Simulation summary

tetragonal gallium aluminum phosphide (Ga$_2$AlP$_3$) (space group I-4m2, tetragonal) / HSE06 hybrid DFT / theoretical band-gap energy: 2.27 eV
monoclinic barium gallium arsenide (BaGa$_2$As$_2$) (space group P2$_1$/c, monoclinic) / HSE06 hybrid DFT / theoretical band-gap energy: 1.67 eV
Zn15SnTa8N24 (space group P1) / HSEsol / theoretical band-gap energy: 1.49 eV
zircon-type ThGeO$_4$ / r2SCAN meta-GGA / theoretical band-gap energy: 4.71 eV
orthorhombic cesium magnesium telluride (Cs$_2$MgTe$_2$) (space group Ibam, orthorhombic), start: r²SCAN / GW (G0W0 from r²SCAN) / theoretical band-gap energy: 4.00 eV
monoclinic strontium lead oxide (SrPbO$_2$) (space group P2$_1$/m, monoclinic) / DD-r²SCANH with spin-orbit coupling / theoretical band-gap energy: 3.84 eV
cubic Sr$_{24}$Sn$_3$SiO$_{32}$ (space group Pm-3m, cubic) / r²SCANh / theoretical band-gap energy: 3.14 eV
orthorhombic strontium aluminum oxide (Sr$_2$Al$_2$O$_5$) (space group Ima2, orthorhombic) / HSE06 hybrid DFT / theoretical band-gap energy: 4.70 eV
Sc6MoO12 (space group R-3) / an optimally tuned hybrid with spin-orbit coupling / theoretical band-gap energy: 4.33 eV
(C6H13N2)(H2AsO4)·H2O (space group P-1) / DD-r²SCANH with spin-orbit coupling / theoretical band-gap energy: 7.84 eV
triclinic Zn$_{15}$BeGa$_8$O$_{16}$N$_8$ (space group P1, triclinic) / B3LYP / theoretical band-gap energy: 2.99 eV
orthorhombic Rb$_2$SiP$_2$ (space group Ibam, orthorhombic) / HSE06 hybrid DFT / theoretical band-gap energy: 1.94 eV
monoclinic Bi$_3$SbSe$_6$ (space group Cm, monoclinic) / HSE06 hybrid DFT / theoretical band-gap energy: 0.67 eV
monoclinic lutetium yttrium indium oxide (Lu$_6$YIn$_5$O$_{18}$) (space group Cm, monoclinic) / r²SCANh / theoretical band-gap energy: 3.33 eV
tetragonal yttrium tin telluride (Y$_2$SnTe) (space group P4/mmm, tetragonal) / HSE06 hybrid DFT / theoretical band-gap energy: 0.00 eV
tetragonal calcium beryllium nitride (CaBe$_2$N$_2$) (space group I4/mcm, tetragonal) / HSE06 hybrid DFT / theoretical band-gap energy: 3.68 eV
K2AuSb (space group Cmcm) / HSE06 hybrid DFT / theoretical band-gap energy: 1.47 eV
triclinic barium ruthenium niobium oxide (Ba$_8$RuNb$_7$O$_{28}$) (space group P1, triclinic) / HSE06 hybrid DFT / theoretical band-gap energy: 2.57 eV
Zn4TeS3 (space group P-43m) / HSE06+D3 / theoretical band-gap energy: 2.32 eV
monoclinic Li$_2$TiO$_3$ / HSE06 hybrid DFT / theoretical band-gap energy: 4.76 eV
chalcopyrite LiInTe$_2$ / HSE06 hybrid DFT / theoretical band-gap energy: 2.26 eV; vs measured: band gap 1.46 eV (chalcopyrite)
Sn7SiO16 (space group C2) / r²SCANh / theoretical band-gap energy: 3.10 eV
GdOF (space group R-3m) / r2SCAN meta-GGA / theoretical band-gap energy: 4.88 eV
triclinic Pb$_8$SnGe$_7$F$_{48}$ (space group P-1, triclinic) / PBE0 / theoretical band-gap energy: 7.22 eV
cubic tantalum ruthenium hydride (TaRu$_3$H) (space group Pm-3m, cubic) / HSE06 hybrid DFT / theoretical band-gap energy: 0.00 eV
tetragonal Zn$_5$SeS$_4$ (space group I-4m2, tetragonal) / DD-r²SCANH with spin-orbit coupling / theoretical band-gap energy: 3.50 eV
monoclinic SrSnGeO$_5$ (space group C2/c, monoclinic) / HSE06 hybrid DFT / theoretical band-gap energy: 4.35 eV
monoclinic Sr$_7$GeNb$_{16}$O$_{32}$ (space group Cm, monoclinic) / r²SCANh / theoretical band-gap energy: 0.69 eV
triclinic Ga$_8$P$_8$Se$_{31}$S (space group P1, triclinic) / HSE06 hybrid DFT / theoretical band-gap energy: 2.19 eV
Ta12V36BC12 (space group Pm), no spin / r2SCAN meta-GGA / theoretical band-gap energy: 0.00 eV
triclinic Hg$_8$Cd$_{15}$NbSe$_{16}$S$_8$ (space group P1, triclinic) / HSE06 hybrid DFT / theoretical band-gap energy: 0.00 eV
columbite-type MgNb$_2$O$_6$ / HSEsol / theoretical band-gap energy: 5.30 eV; vs measured: optical gap 4.2 eV (single crystal, 15 K, optical absorption edge)